Simulation summary

Calculations on VTiMoS6 (P3m1) (on the lattice of WTiMoS6) with rVV10 yield a total magnetic moment per atom of 0.10 μB/atom.
Calculations on Sb2RuFeO6 (Cm) with HSEsol yield a total magnetic moment per atom of 0.60 μB/atom.
With DFT-PBEsol, we obtain for ZnV2O4 (I41/amd) (+2% biaxial strain in the (100) plane) a total magnetic moment per atom of 0.00 μB/atom.
Calculations on CrZrSi$_4$C$_6$ (Pmm2) (-3% uniaxial strain along [001]) with DFT-PBEsol yield a total magnetic moment per atom of 0.06 μB/atom.
Calculations on MnAuCsTe$_2$ (Cmme) (spins 120° spiral) with DFT-HSE06 yield a total magnetic moment per atom of 0.00 μB/atom.
Calculations on Mn3ZnC2 (P63/mmc) (spins ferromagnetic) with DFT (LDA) yield a total magnetic moment per atom of 0.82 μB/atom.
With SCAN+rVV10, we obtain for NiRb$_4$O$_4$ (C2/m) a total magnetic moment per atom of 0.22 μB/atom.
With r2SCAN+rVV10, we obtain for vanadium(IV) telluride (P6$_3$mc) (+2.25% biaxial strain in the (0001) plane, other dimensions held) (remark: doubtful) a total magnetic moment per atom of 0.44 μB/atom.
With DFT-PBEsol, we obtain for Ga$_3$Co$_2$Mn (P4/mmm) (on the lattice of MnCo2Al3) a total magnetic moment per atom of 0.34 μB/atom.
With DFT (LDA), we obtain for Ni$_2$PtCo$_3$ (P3m1) a total magnetic moment per atom of 1.06 μB/atom.
With DFT-PBEsol, we obtain for Zn$_3$Dy$_3$Si$_2$Ge (P$\bar{6}$2m) a total magnetic moment per atom of 1.55 μB/atom.
With DFT-HSE06, we obtain for PbFeCu (P4/nmm) (on the lattice of CuFeSb) a total magnetic moment per atom of 0.88 μB/atom.
With DFT-PBEsol, we obtain for SnCo$_7$ (Fm$\bar{3}$m) (+2.4% uniaxial strain along [110]) a total magnetic moment per atom of 1.23 μB/atom.
Calculations on Ag$_3$Pt$_4$Ni (P3m1) with MS-B86bl (remark: doubtful) yield a total magnetic moment per atom of 0.17 μB/atom.
Calculations on Al$_4$Ni$_2$CoPt (Amm2) with TM yield a total magnetic moment per atom of 0.13 μB/atom.
Calculations on Mn2IrCo2PdGa2 (P-4m2) (at 2 GPa) with DFT (LDA) yield a total magnetic moment per atom of 1.11 μB/atom.
Calculations on InAlAu$_{10}$Mn$_2$ (I4/mmm) (spins alternating (101) planes) with AM05 yield a total magnetic moment per atom of 0.00 μB/atom.
Calculations on Fe2Co7Pd3 (Cm) with HSE12s yield a total magnetic moment per atom of 1.85 μB/atom.
With r2SCAN+D3(BJ)-ATM, we obtain for CuSnO2 (C2/m) a total magnetic moment per atom of 0.00 μB/atom.
Calculations on TaRuCoGa (F-43m) (-1% biaxial strain in the (111) plane) with OFR2 yield a total magnetic moment per atom of 0.25 μB/atom.
Calculations on manganese monoselenide (P6$_3$/mmc) with DFT-PBEsol (remark: not the ground state) yield a total magnetic moment per atom of 1.92 μB/atom.
With LDA (VWN), we obtain for CuPt$_{12}$Mn$_3$ (P4/mmm) a total magnetic moment per atom of 0.78 μB/atom.
Measurements on unstrained UAsTe (I4/mmm) find a saturation moment per atom of 0.43 μB (magnetization). With DFT-HSE06, we obtain for UAsTe (P4/nmm) (+4.5% biaxial strain in the (001) plane, other dimensions held) a total magnetic moment per atom of 0.84 μB/atom.
With SOGGA, we obtain for MoCu$_2$Cl$_6$ (R$\bar{3}$) a total magnetic moment per atom of 0.22 μB/atom.
With DFT (LDA), we obtain for Mn2C (Pnnm) (spins up-up-down-down) a total magnetic moment per atom of 0.00 μB/atom.
Calculations on VBaH$_6$ (R$\bar{3}$) with optB88-vdW+SOC yield a total magnetic moment per atom of 0.13 μB/atom.
Calculations on orthorhombic CoAl$_2$SeO$_8$ (Cmmm, #65) (on the lattice of CoAl2TeO8) with DFT-r2SCAN yield a total magnetic moment per atom of 0.08 μB/atom.
Calculations on Pt$_2$Co$_3$ (P$\bar{3}$m1) (+0.75% biaxial strain in the (0001) plane) with WC yield a total magnetic moment per atom of 1.09 μB/atom.
With DFT-HSE06, we obtain for Co$_2$CaAs$_2$ (I4/mmm) (on the lattice of YCo2As2) a total magnetic moment per atom of 0.35 μB/atom.
With DFT-r2SCAN, we obtain for CeTeF (P63/mmc) a total magnetic moment per atom of 0.33 μB/atom.
With DFT-PBEsol, we obtain for CsCrS2 (Immm) (spins ferromagnetic) a total magnetic moment per atom of 0.11 μB/atom.
With DFT-HSE06, we obtain for USiS (P4/nmm) a total magnetic moment per atom of 0.67 μB/atom.